First-principles data

VNb5N6 in P-6m2, (11-20)-plane biaxial strain: +2%, cell clamped out of plane | GGA-PBE | ⟨dNN⟩ 2.207 Å | shortest V–X distance (X in the first shell) 2.148 Å | longest V–neighbour distance in the first coordination sphere 2.181 Å
ordered Al0.5In0.5N in R-3m | PET-OMAD-S+D3(BJ) (machine-learned potential) | E_form -0.61 eV per atom
Cs2HgSe in P4/mmm, P4/mmm order with 33% unlike pairs | GGA-PBE (remark: doubtful: so small a gap may close between the k-points) | calculated bandgap energy 0.02 eV
SbTaN2O in Fmmm | DFT-LDA | calculated minimum direct band gap 0.354 eV
CsYMoWO8 in P3m1 | GGA-PBE | softest optical mode frequency at q = 0 (negative if unstable) 30.81 1/cm
dhcp Co in P63/mmc | MACE-MPA-0 (machine-learned potential) | volume 10.9 Å3/atom; vs measured: Co (Fm-3m): volume = 11.13 Å³/atom (diffraction)
ordered Ba0.5Sr0.5HfO3 in Fm-3m | HSE06 hybrid DFT | calculated bandgap energy 5.22 eV
GeSi4C7 in P-6 | PBE+D3(BJ) | volume 12.9 Å3/atom
Ba3CdV2O9 in P-3m1 | GGA-PBE | electron effective mass 1.61 m_0
SrMn2As2 in P-3m1 | GGA-PBEsol | calculated bandgap energy 0.00 eV
ordered GeS0.25Se0.5Te0.25 in Pm, Pm ordered phase, 44% dissimilar pairs | rVV10 | calculated bandgap energy 0.71 eV
TaNbO5 in Pm, ε_[100] = -2.25%, uniaxial | GW (G0W0@PBE) | calculated minimum direct band gap 3.558 eV
Fe4OF7 in Pc | r2SCAN meta-GGA | magnetization M 0.00 μB per atom
RuCoNiSi6 in P3m1, +2% uniaxial strain along [1-100] | SevenNet-l3i5 (machine-learned potential) | E_strain 0.565 meV/atom | applied uniaxial stress (σ > 0 for tension) 0.605 GPa
SiO2 in Fd-3m, at 1.5 GPa | GLLB-SC (remark: doubtful) | hole effective mass (harmonic mean over directions) 1.705 m_0
orthorhombic MgSiN2 in Pna21, +2% uniaxial strain along [100] | GGA-PBE | E_strain 3.216 meV/atom | applied uniaxial stress (σ > 0 for tension) 4.892 GPa
ScMoC2 in P63/mmc | GGA-PBEsol | volume 10.9 Å3/atom
ordered Cd0.5Zn0.5WO4 in P2, ε_[010] = -1.5%, uniaxial | HSE06@PBE | calculated bandgap energy 4.74 eV
Pb2SnSe3 in P-3m1, at 4 GPa | GGA-PBE | (V − V0)/V0 -7.023 %
Cu2ScAlO4 in P-6m2, ε_biax = +3% in the (11-20) plane | rigid-ion Morse (force field) | volume 11.8 Å3/atom
Pd5NiGe3 in Amm2, +2.4% uniaxial strain along [010] | GGA-PBEsol | calculated bandgap energy 0.00 eV
BaSrPdO3 in Imm2 | GGA-PBE | electron effective mass 0.45 m_0
GeS, two-dimensional structure | DFT-LDA | E_vac − E_VBM 5.51 eV
La2ScAlO6 in P4/mmm | PET-OMat-S (machine-learned potential) (remark: without LO-TO splitting) | highest-frequency Γ mode without LO–TO splitting 725 1/cm